First-principles data

At the r²SCAN level, B₂Al₅P₇ in R3m, No. 160 (under an applied pressure of 4 GPa) shows a ΔV/V_0 of -3.695 %. At the HSE level, Hg₄Cd₂S₃Se₃ in Cm, No. 8 (-2.4% isotropic strain within the (100) plane) shows a calculated band gap of 0.52 eV. At the SevenNet-l3i5 (machine-learned potential) level, YMg₄Sr₃ in P4/mmm, No. 123 shows a min. optical phonon freq. at Γ (imag. as negative) of 46.05 cm^-1. According to HSE, ordered CoGa₀.₇₅Al₀.₂₅ in R3̄m, No. 166 (under an applied pressure of 6 GPa) has a density of states within about 0.2 eV of the Fermi energy of 0.243 states/eV per atom. According to SCAN, AlFe₂B₂ MAB phase (+3.6% [100] uniaxial strain, lateral dimensions fixed) has a density of states within about 0.2 eV of the Fermi energy of 0.159 states/eV per atom, a spin polarization near E_F of 50.69 % and a largest local magnetic moment (spin contribution) of 1.615 μB. When AlFe2B2 (Cmmm) is measured, the ordered moment is 1.3 μB (for Fe, at 8 K, by neutron diffraction, on a powder). According to r2SCAN50, Ba2SiO4 in P21/m has a calculated E_g^dir of 9.173 eV. At the GGA-PBEsol level, InAlPAs in I41md shows a calculated band gap of 0.00 eV. According to HSE06+D3, C₃H₁₂BN in R3m, No. 160 (under an applied pressure of 3 GPa) has an a of 8.330 Å, a cell length c of 5.520 Å, a theoretical density of 1.095 g/cm³, an average nearest-neighbor distance of 1.138 Å and an average distance from the B site to its 3 nearest neighbors of 1.210 Å.